At the r²SCAN, of the electrons alone, at long wavelengths level, double perovskite Sr2LaBiO6 shows a birefringence magnitude of 0.032 and an optical refractive index of 2.061.

According to HSE06, of the electrons alone, at long wavelengths, Ca2V2O7 in P-1 has a birefringence magnitude of 0.167 and an optical refractive index of 1.872.

At the HSE06, of the electrons alone, at long wavelengths level, Hf1 O3 Sn1 in Pbam shows a birefringence magnitude of 0.072 and an optical refractive index of 2.268.

According to HSE06, on the structure from r²SCAN, of the electrons alone, at long wavelengths, scheelite gadolinium vanadate has a birefringence magnitude of 0.079 and an optical refractive index of 2.085.

According to HSE06, on the structure from r²SCAN, of the electrons alone, at long wavelengths, Ca1 O4 Y1 in Cm has a birefringence magnitude of 0.179 and an optical refractive index of 1.790.

At the HSE06, of the electrons alone, at long wavelengths level, chromatite (calcium chromate) shows a birefringence magnitude of 0.099 and an optical refractive index of 1.788.

According to HSE06, of the electrons alone, at long wavelengths, lutetium orthovanadate in C2/m has a birefringence magnitude of 0.009 and an optical refractive index of 1.868.

At the r²SCAN, of the electrons alone, at long wavelengths level, B3 Bi1 Cd4 O10 in Cm shows a birefringence magnitude of 0.047 and an optical refractive index of 1.999.

According to HSE06, of the electrons alone, at long wavelengths, ScMo2O6 in P21/c has a birefringence magnitude of 0.362 and an optical refractive index of 2.773.

At the HSE06, of the electrons alone, at long wavelengths level, Al2 O11 Te4 in P21/c shows a birefringence magnitude of 0.043 and an optical refractive index of 1.908.

According to HSE06, on the structure from r²SCAN, of the electrons alone, at long wavelengths, distorted infinite-layer CaFeO2 has a birefringence magnitude of 0.166 and an optical refractive index of 2.172.

According to r²SCAN, of the electrons alone, at long wavelengths, O8 Sn1 Ti3 in Cmmm has a birefringence magnitude of 0.227 and an optical refractive index of 2.468.

At the r²SCAN, of the electrons alone, at long wavelengths level, Hf1 O4 Sn1 in Cmmm shows a birefringence magnitude of 0.131 and an optical refractive index of 2.044.

At the r²SCAN, of the electrons alone, at long wavelengths level, inverse spinel magnesium indium oxide in P4122 shows a birefringence magnitude of 0.002 and an optical refractive index of 2.004.

According to r²SCAN, of the electrons alone, at long wavelengths, okayamalite (Ca2SiB2O7) has a birefringence magnitude of 0.003 and an optical refractive index of 1.730.

According to r²SCAN, of the electrons alone, at long wavelengths, Ba2 O3 Zn1 in C2/c has a birefringence magnitude of 0.045 and an optical refractive index of 2.004.

At the HSE06, of the electrons alone, at long wavelengths level, Ba2 La1 O6 Ta1 in C2/m shows a birefringence magnitude of 0.016 and an optical refractive index of 2.020.

According to r²SCAN, of the electrons alone, at long wavelengths, cubic barium stannate in Pm-3m has a birefringence magnitude of 0.000 and an optical refractive index of 2.085. As measured, it has a refractive index of 2.35 (cubic perovskite, single crystal, at 355 nm).

At the r²SCAN, of the electrons alone, at long wavelengths level, ordered Hf0.5Ti0.5O2 in P21212 shows a birefringence magnitude of 0.125 and an optical refractive index of 2.350. Experiment gives Hf0.5Ti0.5O2 (orthorhombic, Pbcn) a refractive index of 2.08 (film, at 550 nm, as deposited, XPS Hf:Ti 0.48:0.52).

At the HSE06, of the electrons alone, at long wavelengths level, Ba1 La7 Mg5 Nb3 O24 in P1 shows a birefringence magnitude of 0.051 and an optical refractive index of 2.067.

At the r²SCAN, of the electrons alone, at long wavelengths level, Hf1 Nd1 O6 Sb1 in P312 shows a birefringence magnitude of 0.134 and an optical refractive index of 1.955.

At the r²SCAN, of the electrons alone, at long wavelengths level, aluminum arsenite in R-3 shows a birefringence magnitude of 0.114 and an optical refractive index of 1.819.

According to HSE06, of the electrons alone, at long wavelengths, zircon-type thorium germanate has a birefringence magnitude of 0.079 and an optical refractive index of 1.882. As measured, ThGeO4 (I41/amd) has a refractive index of 1.954 (at 589 nm, along c, polarizing microscope).

According to r²SCAN, of the electrons alone, at long wavelengths, hafnium tungstate in C2/m (remark: relaxed again to a c axis 8% longer than its try's) has a birefringence magnitude of 0.169 and an optical refractive index of 1.913.